formula, symmetry, case, theory, remark, result, expt.
tantalum molybdenum chromium nitride (TaMo2CrN2), "P4mm, #99", "Pb at the Ta position (Pb_Ta), 1 in 4", PBEsol, -, cell length a 3.082 angstrom; lattice parameter c 7.525 angstrom; mean dopant-site bond length (CN = 5) 2.379 angstrom; atomic volume change ΔΩ/Ω0 3.072 %, -
A-site-ordered perovskite YMn3Al4O12, -, "Zn at the Mn position (Zn_Mn), 1 in 6", r2SCAN, not the ground state, cell length a 7.169 angstrom; mean dopant-site bond length (CN = 4) 1.955 angstrom; atomic volume change ΔΩ/Ω0 0.099 %, -
Ge11 Si2 Sn3, "P3m1, #156", "Al at the Ge position (Al_Ge) (site 8 of 11), 1 in 33", r2SCAN, -, cell length a 4.090 angstrom; lattice parameter c 27.12 angstrom; mean dopant-site bond length (CN = 4) 2.481 angstrom; atomic volume change ΔΩ/Ω0 -0.307 %, -
YGe2TaO8, I-4m2, -, PBEsol, -, cell length a 6.762 angstrom; lattice parameter c 6.213 angstrom, -
Bi3InTe6, Cm, -, rVV10, -, cell length a 7.711 angstrom; unit cell dimension b 4.491 angstrom; lattice parameter c 20.55 angstrom, -
strontium palladium arsenide (SrPdAs), "P63/mmc, #194", -, PBEsol, -, cell length a 4.245 angstrom; lattice parameter c 8.872 angstrom; crystal density 6.451 g cm⁻³; average nearest-neighbor distance 2.736 angstrom; shortest nearest-neighbor distance 2.451 angstrom, "a = 4.242, c = 9.01 Å (295 K, powder XRD)"
Ag-Cu-Al compound Ag3CuAl2, "P3m1, #156", "Zn at the Al position (Zn_Al) (site 2 of 2), 1 in 8", r2SCAN, -, cell length a 2.866 angstrom; lattice parameter c 13.35 angstrom; mean dopant-site bond length (CN = 12) 2.814 angstrom; atomic volume change ΔΩ/Ω0 -0.410 %, -
Cl6 K2 Sb1 Tl1, "R3, #146", "Si at the Sb position (Si_Sb), 1 in 4", PBEsol, -, cell length a 7.524 angstrom; lattice parameter c 19.26 angstrom; mean dopant-site bond length (CN = 6) 2.376 angstrom; atomic volume change ΔΩ/Ω0 -3.946 %, -
double perovskite Ca2FeOsO6, -, -, PBEsol, doubtful, cell length a 5.318 angstrom; unit cell dimension b 5.511 angstrom; lattice parameter c 9.274 angstrom, "a = 5.393, b = 5.508 Å (on the paper's own axes)"
Cu1 O3 Si1, "Pmma, #51", "C at the O position (C_O) (2-fold site), 1 in 24", r²SCAN+D3(BJ), not the ground state, cell length a 8.356 angstrom; unit cell dimension b 2.852 angstrom; lattice parameter c 4.630 angstrom; mean dopant-site bond length (CN = 2) 1.838 angstrom; atomic volume change ΔΩ/Ω0 -1.842 %, -
Ca3 O1 Si1, "Imma, #74", "Cr at the Ca position (Cr_Ca) (10-fold site), 16.7% Cr", r2SCAN, -, cell length a 6.441 angstrom; unit cell dimension b 9.371 angstrom; lattice parameter c 6.441 angstrom; mean dopant-site bond length (CN = 2) 2.108 angstrom; atomic volume change ΔΩ/Ω0 -6.464 %, -
NbCu2Ga, P4/mmm, -, r2SCAN, -, cell length a 2.823 angstrom; lattice parameter c 6.985 angstrom; crystal density 8.644 g cm⁻³; average nearest-neighbor distance 2.599 angstrom; mean nearest-neighbour (NN) distance of gallium for a coordination number of 12 2.636 angstrom, -
Ba1 O7 Si2 Zn2, "Cmcm, #63", "Hg at the Zn position (Hg_Zn), 8.33% Hg", HSE06, -, cell length a 13.03 angstrom; unit cell dimension b 7.930 angstrom; lattice parameter c 6.651 angstrom; mean dopant-site bond length (CN = 4) 2.213 angstrom; atomic volume change ΔΩ/Ω0 1.209 %, -
Ba5 Se4 Te1, "Immm, #71", -, HSE06, -, cell length a 4.737 angstrom; unit cell dimension b 6.731 angstrom; lattice parameter c 23.74 angstrom; crystal density 4.958 g cm⁻³; average nearest-neighbor distance 3.316 angstrom; mean nearest-neighbour (NN) distance of selenium for a coordination number of 6 3.340 angstrom, -
Hg4 Se1 Te4 Zn1, "I-4, #82", "Cd at the Hg position (Cd_Hg), 1 in 12", r2SCAN, -, cell length a 10.11 angstrom; lattice parameter c 6.410 angstrom; mean dopant-site bond length (CN = 4) 2.795 angstrom; atomic volume change ΔΩ/Ω0 -0.055 %, -
strontium hafnium oxide (SrHfO3), "R-3c, #167", "Sb at the Hf position (Sb_Hf), 1 in 6", r2SCAN, -, cell length a 5.819 angstrom; lattice parameter c 14.12 angstrom; mean dopant-site bond length (CN = 6) 2.120 angstrom; atomic volume change ΔΩ/Ω0 0.776 %, -
strontium copper oxide (Sr2CuO3), "Immm, #71", "Pd at the Cu position (Pd_Cu), 1 in 5", PBEsol, -, cell length a 3.491 angstrom; unit cell dimension b 3.919 angstrom; lattice parameter c 12.53 angstrom; mean dopant-site bond length (CN = 4) 2.025 angstrom; atomic volume change ΔΩ/Ω0 0.732 %, -
Ga7AlP6As2, Cmm2, -, r2SCAN, -, cell length a 7.789 angstrom; unit cell dimension b 7.790 angstrom; lattice parameter c 11.02 angstrom, -
calcium aluminum silicide (CaAl2Si2), "P63/mmc, #194", -, r2SCAN, -, cell length a 4.140 angstrom; lattice parameter c 14.25 angstrom, -
lithium copper arsenide (Li2CuAs), "P-3m1, #164", "Zn at the Li position (Zn_Li), 1 in 36", r2SCAN, -, cell length a 4.158 angstrom; lattice parameter c 7.891 angstrom; mean dopant-site bond length (CN = 11) 2.701 angstrom; atomic volume change ΔΩ/Ω0 -0.233 %, -
Mg-In compound Mg7In, "Fm-3m, #225", -, r2SCAN, -, cell length a 8.970 angstrom, -
Ta-Rh compound TaRh, "Pmma, #51", "W at the Ta position (W_Ta) (site 1 of 2), 1 in 12", r2SCAN, -, cell length a 13.67 angstrom; unit cell dimension b 2.839 angstrom; lattice parameter c 4.808 angstrom; mean dopant-site bond length (CN = 12) 2.787 angstrom; atomic volume change ΔΩ/Ω0 -0.527 %, -
TaIrCu4, F-43m, -, r2SCAN, -, cell length a 6.712 angstrom, -
manganese palladium telluride (MnPdTe4), -, "(010) thin film, about 8 Å thick ({11-20} on the underlying hexagonal axes)", PBEsol, -, cell length a 6.871 angstrom; unit cell dimension b 12.74 angstrom; average nearest-neighbor distance 2.602 angstrom; distance between the outermost atomic planes 6.061 angstrom, -